Simulation summary

Task: estimate the MACE-MPA-0 (machine-learned potential) result for the magnesium palladium arsenide Mg<sub>3</sub>Pd<sub>3</sub>As<sub>4</sub> [P-43m] ([111] axis strained uniaxially by -0.8%).
Answer: E(ε) − E(0) -0.020 meV atom⁻¹ and applied uniaxial stress (σ > 0 for tension) -0.068 GPa

Q: What does PBEsol give for the cadmium gallium oxide Cd<sub>4</sub>Ga<sub>2</sub>O<sub>7</sub> [P6<sub>3</sub>/mmc]?
A: The mass per unit volume is 6.583 g/cc, the average distance from each atom to its closest neighbor is 2.084 Å, the lattice constant a is 3.360 Å, the cell length c is 36.18 Å and the ⟨d<sub>NN</sub>⟩ (Cd site, 4-fold coordination) is 2.155 Å.

Task: estimate the PBEsol result for AlTaO4 [Pbcn] (-2% uniaxial strain along [010]).
Answer: lattice constant a 4.507 Å, b lattice parameter 11.07 Å, cell length c 4.789 Å, mass per unit volume 7.558 g/cc, average distance from each atom to its closest neighbor 1.888 Å and shortest Ta–X distance (X in the first shell) 1.915 Å
In the lab, AlTaO4 (Pbcn) shows a = 4.473, b = 11.308, c = 4.775 Å (diffraction, on the paper's own axes). In the lab, unstrained AlTaO4 (alumotantite, Pbcn) shows a density of 7.47 g/cm³.

Task: estimate the MS2 result for Ga3Al2As3Sb2 [I-4m2] (at 1.5 GPa).
Answer: calculated band gap 0.7 eV

Q: What does PBE give for Al4As3P [P-43m]?
A: The volume per atom is 23 Å3/atom.

Task: estimate the PBE result for MoTaV2P4 [P-6m2, #187] (biaxial ε∥ = -2%, (0001) plane).
Answer: volume per atom 14 Å3/atom

Task: estimate the PBE result for a 2D sheet of SnZrSe<sub>2</sub>Te<sub>2</sub> (+2.4% uniaxial strain along the shortest lattice vector).
Answer: work function Φ 5.3 eV

Q: What does PBEsol give for W2MnB2 [P4/mbm]?
A: The lattice constant a is 5.743 Å, the cell length c is 3.156 Å, the mass per unit volume is 14.17 g/cc and the average distance from each atom to its closest neighbor is 2.131 Å.
When it is measured, a = 5.786, c = 3.16 Å (diffraction).